DFT results

crystal & space group & case & measured & method & remark & volume [Å³/atom] \\
\hline
Li1 Mn1 O4 P1 & Pnma & +3% [001] uniaxial strain & unstrained Li1 Mn1 O4 P1 (Pnma): volume = 10.81 Å³/atom (diffraction) & DFT (PBEsol) & not the ground state & 10.8 \\
Al1 Cs2 Cu1 I6 & P4/mmm & - & - & PET-OMAD-S (machine-learned potential) & - & 35.6 \\
ordered Ge$_{0.5}$Si$_{0.5}$S$_{2}$ & I-4 & -1% biaxial strain parallel to (001) & - & DFT (PBEsol) & - & 22.3 \\
ordered In$_{1.5}$Ga$_{0.5}$O$_{3}$ & R3 & - & - & DFT (PBE) & - & 12.3 \\
C1 Si1 & P6$_{3}$mc & -0.5% biaxial strain parallel to (0001) & unstrained C1 Si1 (R3m): volume = 10.33 Å³/atom (diffraction) & DFT (PBEsol) & - & 10.3 \\
W2NbCN2 & Pm & - & - & PET-OMat-S (machine-learned potential) & - & 11.3 \\
ordered Hf$_{0.5}$Zr$_{0.5}$N & Pmmn & -2% biaxial strain parallel to (001) & - & SevenNet-0 (machine-learned potential) & - & 11.7 \\
InAlN2 & P3m1 & -0.5% biaxial strain in the (0001) plane & - & PBE+D3 & - & 12.9 \\